DFT results

hexagonal NaBeSb (P6$_{3}$/mmc), (0001) in-plane biaxial strain of -1.6%; HSE06@PBE; calculated smallest direct gap: 2.121 eV
tetragonal KInHf$_{2}$O$_{6}$ (P4/mmm); DFT (PBEsol) (remark: doubtful: the gap is so narrow that the bands may be crossed or inverted); calculated smallest direct gap: 0.335 eV
Cd2Sc2InGaO8 (C2/m), -1% biaxial strain in the (010) plane; SCAN; calculated smallest direct gap: 2.305 eV
tetragonal Na$_{2}$SrGeS$_{4}$ (I-42m); HSE06@PBE; calculated smallest direct gap: 3.637 eV; vs measured: Na2SrGeS4 (R3c): band gap = 3.8 eV (powder, optical absorption edge)
SnPtS4 (P2/m); HSE06@PBE; calculated smallest direct gap: 1.690 eV
SnGeO4 (P2/c), +2% biaxial strain in the (001) plane, other dimensions held; DFT (PBE); calculated smallest direct gap: 0.819 eV
cubic Rb$_{2}$SnBr$_{6}$; DFT-LDA; calculated smallest direct gap: 1.080 eV
tetragonal TlNaPb$_{2}$I$_{6}$ (P4/mmm); HSE06@PBE; calculated smallest direct gap: 1.788 eV
tetragonal HfSiO$_{4}$ (I-4m2), (001) in-plane biaxial strain of +1.5%; DFT (PBE); calculated smallest direct gap: 4.327 eV
monoclinic ZnCdO$_{2}$ (Cm), (010) in-plane biaxial strain of -2%; RPBE; calculated smallest direct gap: 0.247 eV
trigonal Bi$_{2}$SbTe$_{3}$ (P3m1), (0001) in-plane biaxial strain of +1%; RPBE+D3 (remark: doubtful: the gap is so narrow that the bands may be crossed or inverted); calculated smallest direct gap: 0.126 eV
GeSe, sheet, +3% biaxial strain in its plane; HSE06 hybrid DFT; calculated smallest direct gap: 1.794 eV